DFT results

At the DFT-r2SCAN level, Au9CdIn2 in P-3m1 shows an average volume per atom of 18.3 Å³ per atom.
According to r2SCAN+D3(BJ), Ti4SnGeAs2Te4 in I-42m (at 6 GPa) has an average volume per atom of 19.0 Å³ per atom.
At the CHGNet 0.3.0+D3(BJ) (machine-learned potential) level, As2SSe2 in R-3m ((0001)-plane biaxial strain: -1.5%) shows an average volume per atom of 21.4 Å³ per atom.
According to DFT-HSE06, SrCa3S4 in P4/mmm (-1.5% uniaxial strain along [110]) has an average volume per atom of 24.0 Å³ per atom.
According to DFT-r2SCAN, Zn2AgTi in Fm-3m has an average volume per atom of 15.2 Å³ per atom.
According to HSE12s, CrV5 in Cmmm (remark: doubtful: it relaxed to a cell whose proportions differ from the given one's by over 8%) has an average volume per atom of 12.6 Å³ per atom.
According to DFT-PBEsol, InHgZnY3 in I4/mmm has an average volume per atom of 24.1 Å³ per atom.
According to DFT-HSE06, WCdBa2O6 in I4/m has an average volume per atom of 14.6 Å³ per atom.
At the N12 level, ordered Ga0.5Al0.5N in P4/mmm (-3% strain applied along the [100] axis) shows an average volume per atom of 8.5 Å³ per atom.
At the r2SCAN+D3(BJ)-ATM level, CaMg3Sc2Ag6 in I4mm shows an average volume per atom of 19.6 Å³ per atom.
According to PET-MAD-S 1.6 (machine-learned potential), ordered ZnSe0.5Te0.5 in R3m has an average volume per atom of 25.6 Å³ per atom.
According to SevenNet-l3i5 (machine-learned potential), In3RuIr2Mg3 in P-62m has an average volume per atom of 17.8 Å³ per atom.
According to DFT-r2SCAN, BiAg3Se4 in C2/m has an average volume per atom of 23.3 Å³ per atom.
At the HSE06+D3(BJ) level, LiHgBr3 in C2/m shows an average volume per atom of 27.8 Å³ per atom.
At the DFT-HSE06 level, MgFe2O3 in C2/m (at 3 GPa) (remark: not the ground state; doubtful) shows an average volume per atom of 9.7 Å³ per atom.
At the rVV10 level, 3R-MoTe2 in R3m shows an average volume per atom of 26.6 Å³ per atom. Experimentally, MoTe2 (P63/mmc) has a volume of 24.96 Å³/atom (diffraction).
According to DFT-r2SCAN, PtMgLiSb in F-43m has an average volume per atom of 17.0 Å³ per atom.
According to DFT-r2SCAN, SnCoSi in F-43m has an average volume per atom of 15.9 Å³ per atom.
According to r2SCAN+SOC, stannite HgCu2GeS4 ((110)-plane biaxial strain: +1%) has an average volume per atom of 20.1 Å³ per atom. When unstrained HgCu2GeS4 (I-42m) is measured, the volume is 19.84 Å³/atom (diffraction).
According to PET-OMat-S (machine-learned potential), ZnCu2 in Fd-3m has an average volume per atom of 13.3 Å³ per atom.
According to PET-MAD-S 1.6 (machine-learned potential), ordered MoSb0.5P0.5 in Pmn21 has an average volume per atom of 17.0 Å³ per atom.
According to DFT-r2SCAN, HgSn2ZnTe4 in C2/m has an average volume per atom of 28.7 Å³ per atom.
According to HSE03, MgGeP2 in P-4m2 (-0.5% uniaxial strain along [100]) has an average volume per atom of 21.9 Å³ per atom.
According to DFT-r2SCAN, Cs3F2Br in P-3m1 ((10-10)-plane biaxial strain: -4.5%) has an average volume per atom of 31.6 Å³ per atom.